AlLaRu2Ge2 [P4mm]
functional: r²SCAN+rVV10
mean atomic volume: 19.5 Å³ per atom

KAgAsCl6 [C2]
functional: SevenNet-l3i5 (machine-learned potential)
mean atomic volume: 30.1 Å³ per atom

rutile SnO2 [P4_2/mnm]
functional: optB88-vdW
mean atomic volume: 12.7 Å³ per atom
experimental value: volume = 11.97 Å³/atom (diffraction)

ZnInGaSe4 [I-4]
functional: r²SCAN+D4
mean atomic volume: 25.3 Å³ per atom

Li2MgSnSe3S [P1]
functional: HSE06
mean atomic volume: 24.8 Å³ per atom

Ba2SiGeO6 [Fm-3m]
functional: rigid-ion Morse (force field)
mean atomic volume: 11.7 Å³ per atom

Ta2NbRe [Fm-3m]
functional: PBEsol
mean atomic volume: 16.6 Å³ per atom

rhombohedral BaTiO3, at a pressure of 16 GPa
functional: vdW-DF-cx
mean atomic volume: 11.8 Å³ per atom
experimental value: BaTiO3 (R3m) at ambient pressure: volume = 12.83 Å³/atom (diffraction)

Sn2SiS2Se4 [P3m1], at 2 GPa
functional: optB88-vdW
mean atomic volume: 22.7 Å³ per atom

Na3HF2 [Immm], [001] axis strained uniaxially by -1.6%
functional: SevenNet-0 (machine-learned potential)
mean atomic volume: 13.1 Å³ per atom

anti-CdI2-type Ti2O [P-3m1], [1-100] axis strained uniaxially by -2%
functional: LDA
mean atomic volume: 11.5 Å³ per atom

Ge3Si11 [R3m], +0.8% uniaxial strain along [1-100]
functional: PET-OMat-S (machine-learned potential)
mean atomic volume: 21.1 Å³ per atom

SrGa2P2 [P63/mmc]
functional: optPBE-vdW
mean atomic volume: 23.1 Å³ per atom

Hg6ZnS2Se5 [R3m]
functional: vdW-DF-cx
mean atomic volume: 27.7 Å³ per atom

Nb2Os [P-3m1]
functional: HSE12s
mean atomic volume: 16.2 Å³ per atom

Cu2Te2Se [R-3m]
functional: PET-MAD-S 1.6 (machine-learned potential)
mean atomic volume: 22.4 Å³ per atom